When the (0 1 0) face of copper zinc indium sulfide (CuZn2InS4) (Pmn2_1, #31) is calculated with DFT (r2SCAN), the E_surf is 0.5 J/m^2.

When CuCoMn4S8 (F-43m) is calculated with DFT (r2SCAN), the total magnetic moment per atom is 0.9 μB per atom.

When Cu3GeS4 (I-42m) is calculated with DFT (r2SCAN), the volume is 18 Å3/atom. Measurements on Cu3GeS4 (C2/c) find a volume of 28.57 Å³/atom (296 K, diffraction).

When HgCs2AsBr6 (Fm-3m, #225) is calculated with r²SCAN+rVV10, the bulk elastic modulus is 28 GPa.

When TaNb12Al3 intermetallic (Pmmm, #47) is calculated with DFT (r2SCAN), the enthalpy of formation is -0.2 eV atom⁻¹.

We ran DFT (r2SCAN) on a (2 1 1)-oriented Heusler FeRu2Si surface and found that its WF is 4.4 eV.

We ran r²SCAN+rVV10 on Sb2TeS2 (R-3m, #166) and found that its mass per unit volume is 5.35 g/cm^3, its signed distance to the hull of all other phases (positive above) is 110 meV per atom and its E_coh is 2.97 eV atom⁻¹.

When uranium platinum carbide (U2PtC2) (I4/mmm, #139) is calculated with DFT (r2SCAN), the mass per unit volume is 14.55 g/cm^3, the signed distance to the hull of all other phases (positive above) is 0 meV per atom, the E_coh is 6.86 eV atom⁻¹ and the N(E_F) is 0.63 per eV per atom.

We ran DFT (r2SCAN) on chromium nitride (Cr3N2) (R-3c, #167) and found that its modulus of rigidity is 116 GPa and its elastic modulus is 288 GPa.

When rock-salt calcium oxide is calculated with DFT (r2SCAN), the r2SCAN-BTE phonon thermal conductivity at 300 K, maximised over all directions is 28.29 W/m·K.

When Zn2GeSe4 (I-42m, #121) is calculated with DFT (r2SCAN), the enthalpy of formation is -0.6 eV atom⁻¹.

We ran DFT (r2SCAN) on the (0 0 1) face of lithium nickel oxide (LiNi4O5) (I4/m, #87) and found that its WF is 4.5 eV.